DFT results

crystal, space group, case, method, result, expt.
cesium hexafluoroplatinate(IV) (Cs2PtF6), No. 225, -, DFT (PBEsol), theoretical largest Eg near the Fermi energy 2.702 eV; theoretical HOMO-LUMO gap 2.702 eV, -
CdMgCl4, I-4, -, DFT (PBEsol), theoretical largest Eg near the Fermi energy 3.958 eV; theoretical HOMO-LUMO gap 3.958 eV, -
InGaN2, P3m1, -, mBJ, theoretical largest Eg near the Fermi energy 1.186 eV; theoretical HOMO-LUMO gap 1.186 eV, "In0.5Ga0.5N (alloy, wurtzite, P63mc): band gap = 1.75 eV (film, 295 K, optical absorption)"
bismuth trisulfide (Bi2S3), -, free-standing 2D crystal, HSE06@PBE, theoretical largest Eg near the Fermi energy 2.181 eV; theoretical HOMO-LUMO gap 2.181 eV, -
Sn2SiGeO8, No. 71, "neutral vacant O site (next to 1 Ge, 1 Si and 1 Sn), 24-site supercell", PBE0@PBE, theoretical largest Eg near the Fermi energy 3.534 eV; theoretical HOMO-LUMO gap 3.534 eV, -
HgCd2STe2, No. 156, -, HSEsol, theoretical largest Eg near the Fermi energy 0.302 eV; theoretical HOMO-LUMO gap 0.302 eV, -
Si8CGe7, P1, -, mBJ, theoretical largest Eg near the Fermi energy 1.017 eV; theoretical HOMO-LUMO gap 1.017 eV, -
Al3PAs2, No. 44, "neutral As antisite on the P site, 30-site supercell", DFT (PBE), theoretical largest Eg near the Fermi energy 1.467 eV; theoretical HOMO-LUMO gap 1.467 eV, -
Pb2CdS2Se, P3m1, -, DFT (r2SCAN), theoretical largest Eg near the Fermi energy 1.016 eV; theoretical HOMO-LUMO gap 1.016 eV, -
aluminum nitride (AlN), No. 36, "substitutional Cd impurity at the Al site, +3% equibiaxial strain parallel to (10-10), Cd doping level 12.5%", hybrid DFT (HSE06), theoretical largest Eg near the Fermi energy 3.081 eV; theoretical HOMO-LUMO gap 0.000 eV; total spin moment per cell 1 μ_B; max. atomic spin moment ms 0.237 μ_B, "undoped AlN (wurtzite, P63mc): band gap = 6.2 eV (300 K, direct)"
Ba2LaTaO6, No. 148, "substitutional F impurity at the O site, 16.7% F doping", DFT (PBE), theoretical largest Eg near the Fermi energy 3.844 eV; theoretical HOMO-LUMO gap 0.000 eV, -
GeSi2O6, C2, "Al substituting for Si, 12.5% Al", rev-vdW-DF2, theoretical largest Eg near the Fermi energy 4.239 eV; theoretical HOMO-LUMO gap 0.016 eV, -
CaZnF4, No. 15, -, hybrid DFT (HSE06), theoretical largest Eg near the Fermi energy 7.700 eV; theoretical HOMO-LUMO gap 7.700 eV, -
Ga2ScInO6, R3, "neutral Ga interstitial, 40-atom cell", DFT (PBEsol), theoretical largest Eg near the Fermi energy 1.922 eV; theoretical HOMO-LUMO gap 0.000 eV, -
antimony selenoiodide (SbSeI), No. 62, "substitutional P impurity at the Se site, 1 out of 8", DFT (LDA), theoretical largest Eg near the Fermi energy 1.014 eV; theoretical HOMO-LUMO gap 0.000 eV, "undoped SbSeI (Pnma): optical gap = 1.66 eV (single crystal, 300 K, optical transmission)"
SnSi5C6, No. 156, "substitutional P impurity at the Si site (site 4 of 5), 1 out of 15", mBJ, theoretical largest Eg near the Fermi energy 1.508 eV; theoretical HOMO-LUMO gap 0.000 eV, -
ordered Mg0.375Zn0.625S, No. 6, -, WC, theoretical largest Eg near the Fermi energy 2.243 eV; theoretical HOMO-LUMO gap 2.243 eV, -
ferroelectric LiTaO3, R3c, -, DFT (PBE), theoretical largest Eg near the Fermi energy 3.765 eV; theoretical HOMO-LUMO gap 3.765 eV, "optical gap = 4.64 eV (single crystal, optical absorption)"
antimony tritelluride (Sb2Te3), -, "neutral Sb antisite on the Te site (3-fold site) in a sheet, in-plane strain εxx = εyy = -2%, 45 atoms per cell", DFT (PBE), theoretical largest Eg near the Fermi energy 0.751 eV; theoretical HOMO-LUMO gap 0.000 eV, -
GaSe, -, "neutral Ga-on-Se antisite in a sheet, 36-atom cell", DFT (PBE), theoretical largest Eg near the Fermi energy 0.812 eV; theoretical HOMO-LUMO gap 0.000 eV, -
defect chalcopyrite mercury gallium selenide, No. 82, -, hybrid DFT (HSE06), theoretical largest Eg near the Fermi energy 1.726 eV; theoretical HOMO-LUMO gap 1.726 eV, "band gap = 1.95 eV (defect chalcopyrite, 298 K)"
Ge2Si, No. 119, "substitutional Sb impurity at the Ge site (next to 4 Si), 5% Sb doping", DFT (r2SCAN), theoretical largest Eg near the Fermi energy 0.727 eV; theoretical HOMO-LUMO gap 0.000 eV, -
MgGeTi2O6, No. 146, -, DFT (r2SCAN), theoretical largest Eg near the Fermi energy 1.909 eV; theoretical HOMO-LUMO gap 1.909 eV, -
BZO (BaZrO3), No. 140, "substitutional La impurity at the Zr site, 1 out of 6", hybrid DFT (HSE06), theoretical largest Eg near the Fermi energy 4.322 eV; theoretical HOMO-LUMO gap 0.000 eV; total spin moment per cell 1 μ_B; max. atomic spin moment ms 0.243 μ_B, "undoped BaZrO3 (Pm-3m): band gap = 4.97 eV (powder, 295 K, diffuse reflectance)"
Bi2Sb4Se6Te3, -, "substitutional S impurity at the Se site (next to 3 Sb) in a sheet, 1 out of 12", DFT (LDA), theoretical largest Eg near the Fermi energy 0.750 eV; theoretical HOMO-LUMO gap 0.750 eV, -
As2Sb2SeTe5, No. 8, "substitutional S impurity at the Te site (site 3 of 5), 1 out of 15", PBEsol+D3(BJ), theoretical largest Eg near the Fermi energy 0.420 eV; theoretical HOMO-LUMO gap 0.420 eV, -
Zr4S2Se3Te3, P3m1, "neutral Zr vacancy (site 1 of 4), 48-atom cell", PBE0, theoretical largest Eg near the Fermi energy 1.007 eV; theoretical HOMO-LUMO gap 1.007 eV, -
VSeO4, P21/c, "neutral O vacancy (next to 1 Se and 2 V), 48-atom cell", r2SCAN+D3(BJ), theoretical largest Eg near the Fermi energy 0.893 eV; theoretical HOMO-LUMO gap 0.893 eV, -
BiPO5, Cc, "Ge substituting for Bi, 1 in 6", DFT (PBE), theoretical largest Eg near the Fermi energy 1.766 eV; theoretical HOMO-LUMO gap 0.124 eV, -
beta-bismuth monoiodide, No. 12, "neutral vacant I site (site 2 of 2), 24-site supercell", PBE+D3(BJ), theoretical largest Eg near the Fermi energy 0.239 eV; theoretical HOMO-LUMO gap 0.000 eV, "BiI (C2/m): band gap = 0.12 eV (at 316 K, by angle-resolved photoemission, on a single crystal)"
SnSiO4, C2221, "P substituting for O (site 1 of 2), 6.25% P", DFT (PBE), theoretical largest Eg near the Fermi energy 1.244 eV; theoretical HOMO-LUMO gap 1.244 eV, -
TaNbO5, No. 26, -, DFT (LDA), theoretical largest Eg near the Fermi energy 1.658 eV; theoretical HOMO-LUMO gap 1.658 eV, -